Computed values

Within revTPSS, Fe5Pd in P-3m1, #164 is found to have a computed band gap E_g of 0.0 eV.

MnFe3 in Pm-3m, #221 (biaxial ε_∥ = +0.5%, (001) plane) was studied in MEAM (force field), where its E_strained − E_unstrained equals 0.198 meV per atom and its mean in-plane normal stress in the tension-positive convention equals 0.515 GPa.

ordered W0.5Mo0.5O3 in P21/m, #11 (+3% biaxial strain in (001), no Poisson relaxation) was studied in WC, where its m_h* (harmonic average over directions) equals 1.842 m0.

Within TASK, Cs2TiCl6 in Fm-3m (at 1.5 GPa) is found to have an electron effective mass m* of 3.01 m0.

A two-dimensional (2D) nanosheet of HfVS4 (under an in-plane biaxial strain of +2%) was studied in PBEsol, where its work function φ equals 5.9 eV.

Within SevenNet-0 (machine-learned potential), Mg3SSeTe in P3m1, #156 is found to have a heat of formation of -1.2 eV per atom.

Within PBE, CaCuOS in Pmmm is found to have a longest Ca bond length in the first coordination shell of 2.898 Å.

CsMnI3 in P63/mmc, #194 (biaxial ε_∥ = -3.6%, (0001) plane) was studied in PBE, where its V/N equals 40 Å^3/atom. Experimentally, unstrained CsMnI3 (P63/mmc) has a volume of 40.42 Å³/atom (diffraction).